In the lab, ZrO2 (monoclinic, P21/c) shows a smallest direct gap of 5.3 eV (electron energy loss spectroscopy).
Task: estimate the PBE result for rutile-type ZrO2 [#136].
Answer: calculated minimum direct band gap 3.601 eV

Task: estimate the PBEsol result for Ni3GeSi2 [#11] (+2% isotropic strain within the (001) plane).
Answer: electronic density of states near the Fermi level (within about 0.4 eV) 0.309 states/eV per atom, E_strain 6.784 meV atom⁻¹ and direction-averaged in-plane stress σip (positive for tension) 4.244 GPa

Experimentally, CaZn5 (P6/mmm) has a formation enthalpy of -138.1 kJ/mol (ξ).
Task: estimate the WC result for CaZn5 [#191].
Answer: ΔEf -0.25 eV per atom

Task: estimate the PBEsol result for HgZn5Te6 [#8] (-3% biaxial (100) strain at constant perpendicular cell length).
Answer: CBM effective mass 0.08 m₀

Q: What does r²SCAN give for LiMnRhO4 [#74] (uniaxial strain ∥ [100]: +2%, transverse dimensions constant)?
A: The max. atomic spin moment ms is 2.931 μ_B.

Q: What does HSE06 give for NaSbF6 [#225]?
A: The calculated band gap is 7.34 eV.

Task: estimate the PBE+U result for MgFe2O4 [Fd-3m].
Answer: calculated band gap on the k-point mesh, which may exceed the true gap (0 if below 0.1 eV) 2.09 eV

Q: What does r²SCAN give for SrMg2Sb2 [P-3m1]?
A: The ΔEf is -0.93 eV per atom.

Q: What does SevenNet-0 (machine-learned potential) give for wurtzite BeSe [#186]?
A: The C44 is 33.56 GPa.

Task: estimate the PBE result for HfGeO4 [#88] (uniaxially strained by +0.75% along [110]).
Answer: E_strain 0.473 meV atom⁻¹ and σ_uniaxial (tensile > 0) 1.975 GPa

Measurements on Rb2SnCl6 (Fm-3m) find a formation enthalpy of -1529 kJ/mol (powder, 298 K, solution calorimetry).
Q: What does MACE-MPA-0 (machine-learned potential) give for Rb2SnCl6 [#128]?
A: The ΔEf is -1.62 eV per atom.

Q: What does LDA give for Ru2CoRh [#25] (remark: not the ground state)?
A: The electronic density of states near the Fermi level (within about 0.2 eV) is 1.180 states/eV per atom, the mean Fermi speed is 3.425 10⁵ m/s, the spin polarisation near the Fermi level is 5.36 % and the max. atomic spin moment ms is 0.949 μ_B.